Simulation summary

We ran r²SCAN on ThPtAl3 [I4mm] and found that its volumetric mass density is 8.57 g/cc, its energy relative to competing phases is -53 meV/atom, its cohesive energy per atom is 5.40 eV per atom and its total DOS at the Fermi energy is 0.23 per eV per atom.

When the (0001) surface of scandium niobium aluminum boride (Sc2NbAlB8) [P6/mmm] is calculated with the study of adsorption in the RPA (on RPBE's orbitals and structures), the RPA site-preference energy of CO (top minus best other site) is -0.25 eV.

We ran r²SCAN on the (11-3) surface of Fe-Co compound Fe2Co13 [C2/m] and found that its workfunction is 5.07 eV.

We ran r²SCAN on Cl in an interstitial position in gadolinium tungsten oxide (Gd2WO6) [P212121] and found that its single-atom chlorine binding energy in the host is -2.06 eV, its V(host + one Cl atom) − V(host) is 12.5 Å³ and its total magnetic moment of the cell with one extra Cl atom relative to the pristine cell is 1 μB.

When the (11-21) surface of h-ZrRuAs is calculated with r²SCAN, the r2SCAN-calculated hydrogen adsorption energy ΔE_H is -1.021 eV.

We ran band alignment (HSE06, as a correction to r2SCAN+U+rVV10) on the (100) surface of β-BiFeO3 (remark: about 0.4 eV more on a face of like energy) and found that its ΔE_c relative to CdTe (HSE06, most stable surface) is 0.71 eV.

We ran HSE06 on thallium barium oxide (Tl2BaO2) [R-3m] and found that its computed lowest direct bandgap is 2.58 eV and its computed SOC-corrected band gap is 2.27 eV.

When lanthanum scandium nickel phosphide (LaScNiP2) [P-3m1] is calculated with r²SCAN, the volumetric mass density is 5.30 g/cc, the energy relative to competing phases is 36 meV/atom, the cohesive energy per atom is 5.34 eV per atom and the total DOS at the Fermi energy is 0.25 per eV per atom.

When the (211) surface of Y-Ag-Ga compound Y2AgGa [Fm-3m] is calculated with r²SCAN, the E_surf is 1.25 J/m^2.

We ran HSE06 on In24V7AsO56 [Fmm2] and found that its computed VBM–CBM gap is 2.81 eV.

We ran r2SCAN+rVV10 on the (120) surface of zirconium arsenide (Zr3As) [P42/n] and found that its E_surf is 1.99 J/m^2.

When KTP-type KCr(PO4)F is calculated with r2SCAN+U, the volumetric mass density is 3.20 g/cc and the energy relative to competing phases is -33 meV/atom.

We ran r²SCAN on the (310) surface of magnesium titanium nitride (MgTi4N5) [I4/m] and found that its E_surf is 1.45 J/m^2.

When 1T-PtSe2 [P-3m1] is calculated with r2SCAN+D4, the cell volume per atom is 21.6 Å³/atom. Experiment gives it a volume of 20.18 Å³/atom (diffraction).

When kagome FeSn [P6/mmm] is calculated with r²SCAN, the cell volume per atom is 18.3 Å³/atom. In experiments on FeSn (P6/mmm), the volume is 18.15 Å³/atom (diffraction).

We ran r²SCAN on the (101) surface of aluminum iridium oxide (AlIr2O6) [P42/mnm] and found that its E_surf is 2.25 J/m^2.

We ran r²SCAN on the (10-10) surface of Ba3ZnSb2O9 [P63/mmc] and found that its E_surf is 0.85 J/m^2.

When a neutral vacancy on the O sublattice in ordered Ge0.5Si0.5O2 [Cmcm] is calculated with HSE06, the change in net spin moment caused by a single vacancy is 0.00 μB.

We ran r²SCAN on Hf3AlN [Cmcm] and found that its volumetric mass density is 11.52 g/cc, its cohesive energy per atom is 6.55 eV per atom and its total DOS at the Fermi energy is 0.461 per eV per atom. As measured, Hf3AlN (phase not stated) has a density of 11.2 g/cm³ (ceramic).

We ran r2SCAN+rVV10 on the Th-Zn-Ga compound Th2ZnGa3 [Fmmm] and found that its volumetric mass density is 9.31 g/cc, its energy relative to competing phases is -8 meV/atom, its cohesive energy per atom is 4.58 eV per atom and its total DOS at the Fermi energy is 0.39 per eV per atom.

When the (010) surface of Ba-In-Al compound Ba3In3Al2 [Cmcm] is calculated with r²SCAN, the molecular NH3 adsorption energy (DFT, r2SCAN) is -0.58 eV.

We ran r²SCAN on the (30-31) surface of calcium nickel germanide (CaNi6Ge4) [P-6m2] (non-spin-polarized) and found that its E_surf is 1.42 J/m^2.

When Zr6Pd7Al16 [Fm-3m] is calculated with r²SCAN, the net magnetization is 0.00 μB per atom.

When CdZnGeS4 [I-4] is calculated with r²SCAN, the net magnetization is 0.00 μB per atom.

When ordered Mg0.75Zn0.25Te [P-43m] is calculated with G0W0@r2SCAN, the computed electronic energy gap E_g in the G0W0 approximation is 3.49 eV.

We ran r2SCAN+rVV10, averaged at 300 K on neodymium cobalt hydride (NdCoH6) [R-3m] and found that its ⟨m_h*⟩ is 6.98 m_e.

When orthorhombic FeGaO3 [Pna21] is calculated with HSE06, the largest atomic magnetic moment is 3.92 μB, the magnetisation μ_0M is 0.00 T and the min(E_non-FM) − E_FM is -155 meV per magnetic atom. As measured, it has an ordered moment of 3.9 μB (Pc2_1n, for Fe, Fe1 site) and a saturation moment per atom of 0.09 μB (orthorhombic Pc2_1n, ceramic, 5 K, vibrating sample magnetometry).

When the (001) surface of orthorhombic Cu3Ge is calculated with r²SCAN, the workfunction is 4.62 eV. When Cu3Ge (ε1, orthorhombic, Pmmn) is measured, the work function is 4.47 eV (film, epitaxial on c-plane sapphire, average, calibrated against HOPG, KPFM).

We ran r²SCAN on a neutral Ca vacancy in Ca3HoPd4 [P4/mmm] (remark: 4f moments left out) and found that its change in net spin moment caused by a single vacancy is 0.00 μB.

When Be2GeSiN4 [I-4] is calculated with HSE06, the computed VBM–CBM gap is 4.72 eV.

When natisite-type Li2VSiO5 is calculated with r2SCANh, the computed lowest direct bandgap is 3.22 eV, the volumetric mass density is 3.23 g/cc and the energy relative to competing phases is -8 meV/atom.

We ran r2SCAN+rVV10 on α-Ga4GeO8 and found that its interband spacing to the next-higher band at the electron band edge is 2.87 eV, its minimum energy spacing between the highest and second-highest valence bands near the band edge is 0.20 eV, its m_h* along the lightest direction is 3.46 m_e, its effective hole mass m_h* along the direction of largest mass is 20.61 m_e, its absolute VBM offset between spin channels is 0.00 eV and its energy separation between the highest and second-highest valence bands at the VBM k-point is 0.61 eV.